DFT results

SrPbTi2O6 (P4/mmm) (-3% uniaxial strain along [001]) was studied in LDA, where its computed smallest valence-to-conduction band gap at the same k-point equals 1.951 eV. Within PET-OMat-S (machine-learned potential), rhombohedral Ir$_{3}$Ti$_{2}$Li$_{3}$B (R3m) is found to have a stiffness matrix element C44 of 32.39 GPa. Al3As2P (Cmc21) was studied in MACE-MPA-0 (machine-learned potential), where its lowest ω$_{opt}$(Γ) (< 0 if imaginary) equals 88.80 1/cm. Within LDA, α-manganese monotelluride (P6$_{3}$/mmc) is found to have a volume per atom of 21 Å³ per atom. When it is measured, the volume is 24.89 Å³/atom (diffraction). Within AM05, monoclinic ordered In$_{0.25}$Ga$_{0.75}$N (Cm) is found to have a computed E$_{gap}$ of 1.0 eV. In the lab, In0.25Ga0.75N (alloy, P63mc) shows a band gap of 2.55 eV (film, 105 nm, 295 K, optical transmission). orthorhombic HgCd$_{2}$S$_{3}$ (Imm2) (under biaxial strain of -2.25% in the (001) plane) was studied in PBE, where its volume per atom equals 26 Å³ per atom. Within PBE, rhombohedral ordered Sc$_{0.5}$In$_{0.25}$Al$_{0.25}$N (R-3m) (ordered R-3m structure with 20% unlike-atom pairs) is found to have a formation energy per atom of -1.3 eV/atom. anatase titanium(IV) oxide (under biaxial strain of +1.6% in the (100) plane) was studied in CHGNet 0.3.0 (machine-learned potential), where its volume per atom equals 12 Å³ per atom. As measured, unstrained TiO2 (I41/amd) has a volume of 11.36 Å³/atom (diffraction). BN (P-6m2) (-2.4% biaxial strain in the (0001) plane) was studied in GFN1-xTB (tight binding), where its computed smallest valence-to-conduction band gap at the same k-point equals 4.165 eV. When BN (hexagonal layered, P63/mmc) is measured, the smallest direct gap is 6.36 eV (film, 300 K, photocurrent excitation spectroscopy). Within WC, a nanosheet of stannic sulfide (SnS$_{2}$) is found to have an E$_{vac}$ − E$_{CBM}$ of 5.2 eV. Within PBEsol, SrAl2TiO6 (P4/mmm) is found to have a formation energy per atom of -2.7 eV/atom. Within GFN1-xTB (tight binding), Al2PAs (R3m) (at 1.5 GPa) is found to have a volume per atom of 21 Å³ per atom. InGaSeTe (P3m1) was studied in LDA (remark: doubtful: it includes the strain energy of another functional's geometry), where its formation energy per atom equals -0.4 eV/atom. orthorhombic TaTi$_{2}$HfSi$_{4}$ (Pmmm) was studied in r2SCAN, where its volume per atom equals 16 Å³ per atom. Within optB86b-vdW, vacancy-ordered double perovskite WRb$_{2}$Cl$_{6}$ (Fm-3m) (-3% biaxial strain in (111), no Poisson relaxation) is found to have a N(E) within ~0.2 eV of E$_{F}$ of 1.066 states/eV per atom. Within LDA, YSc2N3 (P4/mmm) (+1.5% biaxial strain in the (100) plane, other dimensions held) is found to have a computed E$_{gap}$ of 0.0 eV. monoclinic ordered SnS$_{0.75}$Se$_{1.25}$ (Cm) (under biaxial strain of +1% in the (100) plane) was studied in LDA (remark: doubtful), where its effective mass of electrons equals 0.25 m₀. tetragonal TaTi$_{2}$KO$_{6}$ (P4mm) was studied in PBE (remark: not the ground state), where its N(E) within ~0.2 eV of E$_{F}$ equals 0.273 states/eV per atom and its near-E$_{F}$ spin polarization equals 69.29 %. tetragonal InSc$_{2}$YN$_{4}$ (I-4m2) was studied in PET-OMAD-S+D3(BJ) (machine-learned potential), where its bulk elastic modulus equals 187 GPa. Within LAK, trigonal InAg$_{5}$AsO$_{6}$ (P312) is found to have a N(E) within ~0.4 eV of E$_{F}$ of 0.133 states/eV per atom. orthorhombic Mn$_{3}$YCa$_{2}$O$_{7}$ (Pmmm) was studied in PBE+U, where its largest local spin magnetic moment μ$_{spin}$ equals 4.210 μB. Within SevenNet-0 (machine-learned potential), hexagonal AgKO (P6$_{3}$/mmc) is found to have a stiffness matrix element C11 of 67.06 GPa, a stiffness matrix element C12 of 79.29 GPa, a stiffness matrix element C13 of 17.67 GPa, a stiffness matrix element C33 of 46.06 GPa and a stiffness matrix element C44 of 13.60 GPa. NdMn2Si2 (I4/mmm) (-2% uniaxial strain along [001]) was studied in PBEsol, where its magnetic moment per atom equals 1.3 Bohr magnetons per atom. As measured, unstrained NdMn2Si2 (ThCr2Si2 type, I4/mmm) has a saturation moment per atom of 1.03 μB (powder, 4.2 K, at 20 kOe, Faraday method). Within r2SCAN, monoclinic InYSi$_{2}$O$_{7}$ (C2) is found to have an a of 6.776 Å, a lattice parameter b of 8.780 Å, a unit cell dimension c of 4.712 Å, a ρ$_{calc}$ of 4.498 g cm⁻³, an average nearest-neighbor distance ⟨d$_{NN}$⟩ of 1.730 Å and a cell angle beta (conventional cell) of 101.6 °.